According to PBEsol, trigonal TlSbTeO$_6$(11$\bar{2}$0) surface [P312] (5.3 Å thick film) has a CBM depth below vacuum of 4.4 eV.

At the PBEsol level, orthorhombic Mg$_2$La$_3$Pt$_2$AuIn(010) surface [Amm2] (13.2 Å thick film) shows a surface energy σ of 1.2 J m⁻².

At the MACE-MPA-0 (machine-learned potential) level, Mg2Ge2S3Te3 [Cm] (remark: doubtful: it relaxed to a cell whose proportions differ from the given one's by over 8%) shows a θ$_D$^el of 183.7 K.

At the r2SCAN level, tetragonal Zr$_2$TiAu(110) surface [P4/mmm] (4.4 Å thick film) shows a DOS within ~0.2 eV of E$_F$ of 1.327 states/eV per atom.

According to HSEsol, CdZnSSe [P3m1] has a computed largest E$_g$ near the Fermi energy of 1.591 eV and a computed E$_{LUMO}$ − E$_{HOMO}$ of 1.591 eV. In experiments on Cd0.5Zn0.5S0.5Se0.5 (wurtzite, P63mc), the band gap is 2.45 eV (film, 300 K, optical transmission).

According to PBEsol, the Ga$_{B}$ defect in β-NaBH$_4$ [P4$_2$/nmc] (1 out of 8) has an energy of substitution of 2.0 eV.

According to r²SCAN0, Zn5In2Te4Se4 [C2] (remark: doubtful: it includes the strain energy of another functional's geometry) has a ΔE$_{mix}$ vs. I$\bar{4}$m2 Zn$_5$In$_2$Se$_8$ and I$\bar{4}$m2 Zn$_5$In$_2$Te$_8$ of 19.71 meV/atom.

According to HSE06, a slab cut parallel to the (001) plane of YZn$_3$ (about 10 Å thick, with mercury in place of the outermost zinc) has a work function φ of 3.6 eV.

At the HSE06 level, rock-salt CeO(001) surface (14.8 Å thick film) (remark: doubtful: it includes the strain energy of another functional's geometry) shows a surface energy σ of 1.1 J m⁻².

At the r2SCAN level, the Si$_{N}$ defect in rhombohedral P$_4$N$_3$Cl$_{11}$ [R3] (1 out of 6) shows a c of 15.21 Å, a mean distance between the dopant and its 2 nearest neighbours of 2.274 Å and a change in cell volume per atom of 6.791 %.

According to HSE06, trigonal NiSnSb$_2$(11$\bar{2}$0) surface [P3m1] (4.1 Å thick film) has a computed band-gap energy of 0.0 eV.

According to PBEsol, a neutral Cr vacancy in CrCoAl5 [P4/mmm] (28-atom cell, from the pure elements) has a formation energy of 0.2 eV.

At the HSE06 level, monoclinic Fe$_2$P$_2$O$_7$(010) surface [P2$_1$/c] (14.7 Å thick film) shows a surface energy σ of 0.6 J m⁻².

According to r²SCAN+SOC, rhombohedral Pt$_4$Ag(10$\bar{1}$1) surface [R$\bar{3}$m] (9.5 Å thick film) (remark: doubtful: it includes the strain energy of another functional's geometry) has a surface energy σ of 1.8 J m⁻².

At the r²SCAN+rVV10 level, a freestanding sheet of monoclinic ordered GaTe$_{0.5}$Se$_{0.5}$ [C2/m] (2 monolayers) shows an electron effective mass m* of 0.25 m0.

At the AM05 level, the Au$_{Ni}^{×}$ defect (site 2 of 3) in trigonal Ni$_3$Au$_3$InSn$_5$ [P3m1] (36 atoms per supercell, pure elements as reference) (remark: doubtful: it includes the strain energy of another functional's geometry) shows a formation energy of 0.4 eV.

At the HSE06 level, the N$_{O}$ defect (site 2 of 3) in monoclinic La$_2$WO$_6$ [P2$_1$/c] (1 out of 24) shows a computed largest E$_g$ near the Fermi energy of 2.843 eV, a computed E$_{LUMO}$ − E$_{HOMO}$ of 2.843 eV, a total spin moment per cell of 1 μB and a maximum local spin moment of 0.706 μB.

According to r2SCAN, the V$_{C}^{×}$ defect (next to 2 Hf, 3 Nb and 1 W) in triclinic HfNb$_4$WC$_4$ [P$\bar{1}$] (30 atoms per supercell, pure elements as reference) has a formation energy of 1.8 eV.

At the TM level, the (100) facet of CaPtH4 [Immm, no. 71] (3.9 Å film) shows a CBM depth below vacuum of 3.3 eV.

According to r2SCAN, monoclinic Cs$_2$AgCoI$_5$Cl [Cm] has a ΔE$_{mix}$ vs. P$\bar{3}$m1 Cs$_2$AgCoCl$_6$ and P$\bar{3}$m1 Cs$_2$AgCoI$_6$ of 4.892 meV/atom.

At the HSE06 level, Fe substituting for Cu in Cu2ZnSiS4 [Pmn21] (1 in 8) (remark: doubtful: it includes the strain energy of another functional's geometry) shows an energy of substitution of 0.5 eV.

According to PET-OMat-S (machine-learned potential), I substituting for Se in chalcopyrite CuBSe2 [I-42d] (1 in 16) has an energy of substitution of 2.0 eV.

At the LDA level, the (11-20) surface of Ga2Al2NP3 [R3m] (5.5 Å film) shows a computed band-gap energy of 0.7 eV.

According to PBEsol, trigonal ordered In$_{0.5}$Ga$_{0.5}$P(11$\bar{2}$0) surface [P3m1] (6.0 Å thick film) has a computed min. direct gap of 1.351 eV. When bulk In0.5Ga0.5P (alloy, F-43m) is measured, the band gap is 1.9 eV (295 K).